Ta2Pd3Ru3Si4 [I4/mmm] | PET-MAD-S 1.6 (machine-learned potential) | volume 13.9 Å³/atom
Al3N2Sb [P3m1] | DFT-r2SCAN | lowest optical phonon at the zone centre (negative if imaginary) -28.59 cm⁻¹
CaCu2Si [R-3m] | HSE12s | computed band gap 0.00 eV
GaAl2As3 [C222] | DFT-PBEsol | volume 22.8 Å³/atom
Cs2Hg2Br2ICl3 [Pm] | DFT-r2SCAN | mean electron effective mass 0.51 m_e
Pt5Ag4 [I4/mmm] | MACE-MPA-0 (machine-learned potential) | formation energy 0.04 eV/atom
HfZrSiP [R3m] | HISS | density of states within about 0.2 eV of the Fermi level 0.476 states/eV per atom | mean Fermi velocity 4.082 10⁵ m/s
Pt3Cd [Cmmm] | DFT-PBEsol | electron-phonon coupling constant λ 0.267 | electrons' mean free path at 300 K 10.37 nm
Mg2YBiO6 [R3] | r2SCAN+rVV10 | formation energy -2.55 eV/atom
Sn3PbSi [R3m] | DFT (LDA) | density of states within about 0.2 eV of the Fermi level 0.149 states/eV per atom
Nb4GaSiN2 [P-6m2] | MS2 (remark: doubtful: it includes the strain energy of another functional's geometry) | formation energy -0.74 eV/atom
BaNi2P2 [I4/mmm], +3.6% biaxial strain in the (001) plane, other dimensions held | PBEsol+SOC | computed band gap 0.00 eV; vs experiment: unstrained BaNi2P2 (122 type, I4/mmm): band gap = 0 eV (a metal, no gap)
Zr3S2SeTe3 [R3] | rVV10 | volume 27.8 Å³/atom
Ti2NbSi3 [P-6m2] | vdW-DF3-opt1 | density of states within about 0.2 eV of the Fermi level 0.536 states/eV per atom
CaMg2Sb2 [P-3m1] | PET-OMAD-S (machine-learned potential) | mean lattice thermal conductivity at 300 K 4.617 W/(m K) | lattice thermal conductivity across the c axis at 300 K 4.653 W/(m K) | lattice thermal conductivity along the c axis at 300 K 4.545 W/(m K) | mean lattice thermal conductivity at 300 K with a single isotope of each element 4.665 W/(m K); vs experiment: thermal conductivity = 4.55 W/(m K) (polycrystal, 295 K, laser flash)
IBr [Cmcm] | RS-DDH+SOC | computed band gap 2.89 eV
NiSi2 [Fm-3m] | DFT (LDA) (remark: doubtful: it includes the strain energy of another functional's geometry) | formation energy -0.46 eV/atom; vs experiment: formation enthalpy = -87.7 kJ/mol
CuRh2Pt [I4/mmm] | AM05 | volume 13.3 Å³/atom
CdZn5STe3Se2 [Cm] | PET-OMAD-S (machine-learned potential) | shear modulus (Hill average) 23.26 GPa | Young's modulus (Hill average) 60.96 GPa | highest zone-centre vibration of the computed cell 300.0 cm⁻¹ | energy of mixing from CdZn5SSe5 and CdZn5STe5 in the Cm structure 13.28 meV/atom | Poisson's ratio (Hill average) 0.310 | longitudinal speed of sound in a polycrystal 3.914 km/s
Zn4SSe3 [P-43m] | DFT-r2SCAN | volume 21.9 Å³/atom
H-phase Ti2AlC | DFT-PBEsol | volume 13.6 Å³/atom
ZrTi2CuCd2 [I4/mmm] | r2SCAN+D3(BJ)-ATM | density of states within about 0.4 eV of the Fermi level 0.760 states/eV per atom | spin polarisation near the Fermi level 13.33 % | largest spin moment on one atom 1.118 μB
VGaF6 [R-3], +2.25% biaxial strain in the (0001) plane | SevenNet-l3i5 (machine-learned potential) (remark: without LO-TO splitting) | highest zone-center phonon frequency 646 cm-1
Hg2AgAlTe4 [I-42m] | DFT-r2SCAN | formation energy -0.31 eV/atom
ZrCu6Al [P4/mmm] | rSCAN (remark: doubtful: it includes the strain energy of another functional's geometry) | formation energy -0.06 eV/atom
ScCuS2 [P-42_1m] | DFT-r2SCAN | formation energy -1.49 eV/atom
Au3Si [Pmmm] | DFT-PBEsol | density 15.42 g/cm³ | mean distance to the nearest neighbour 2.732 Å | lattice constant a 3.457 Å | lattice constant b 3.481 Å | mean distance from the Au site to its 12 nearest neighbours 2.920 Å
TaTiGe2 [P2/m] | optB88-vdW | formation energy -0.25 eV/atom
Ag2Pb2S3 [C2/m] | LC-ωPBE (remark: without LO-TO splitting) | highest zone-center phonon frequency 290 cm-1
Li3Sb [Fm-3m], +3% biaxial strain in the (001) plane, other dimensions held | DFT-HSE06 | computed smallest direct gap 2.688 eV; vs experiment: Li3Sb (Fm-3m): smallest direct gap = 3.1 eV (film, optical)
AsSeF [P2_1/m] | rev-vdW-DF2 | mean electron effective mass 0.25 m_e
NiTe [R-3m], -1% uniaxial strain along [1-100] | r2SCAN+D3(BJ) | density of states within about 0.2 eV of the Fermi level 0.653 states/eV per atom | mean Fermi velocity 5.190 10⁵ m/s | energy relative to the unstrained cell 0.495 meV/atom | uniaxial stress, positive in tension -0.792 GPa